{"compound": "Zn3STe2", "space_group": "I-4m2", "method": "Stillinger-Weber (force field)", "isotropic shear modulus μ (Hill approximation) [GPa]": 29.20, "modulus of elasticity (Hill average) [GPa]": 77.73, "C11 [GPa]": 134.0, "C12 [GPa]": 51.34, "C13 [GPa]": 58.50, "C33 [GPa]": 92.90}
{"compound": "C15 ZrV2", "measured": "volume = 17.23 Å³/atom (diffraction)", "method": "PBE", "V/N [Å³/atom]": 16.6}
{"compound": "Ir1 Ni1 Si2", "space_group": "Pmn21", "method": "r2SCAN", "formation energy from the elements [eV atom⁻¹]": -0.64}
{"compound": "Al5 As4 P1", "space_group": "P1", "system": "neutral missing aluminum atom (site 3 of 5), 30-atom supercell", "method": "HSE06", "theoretical max. energy gap near EF [eV]": 1.296, "theoretical energy gap between occupied and unoccupied states [eV]": 0.249, "cell spin magnetic moment [μB]": 3, "maximum site-projected spin moment [μB]": 0.317}